Computed values

- MnRb₃O₃ (P1̄): r2SCAN volume 20.2 Å³ per atom
- Ga₂Co₁₅Y₂ (R3̄m): r2SCAN volume 12.9 Å³ per atom
- Sr₃Ge₄O₇Se₄ (Cm): r2SCAN volume 21.8 Å³ per atom
- GaPH3Cl3 (P63mc): r²SCAN+D4 volume 20.9 Å³ per atom
- Mg4CdTe5 (I-4m2): HSE06 volume 34.1 Å³ per atom
- LiFe5O8 (R3m): r²SCAN+U volume 10.5 Å³ per atom [observed: LiFe5O8 (P4332): volume 10.28 Å³/atom (diffraction)]
- BeCu₂Os₃Sc₃ (Imma): r2SCAN volume 15.2 Å³ per atom
- MnZrGeH (P4/nmm): r2SCAN volume 12.8 Å³ per atom